3R-molybdenum(IV) telluride | PBE0@PBE | calculated direct band gap: 2.166 eV; vs observed: MoTe2 (P63/mmc): smallest direct gap 1.06 eV (spectroscopic ellipsometry)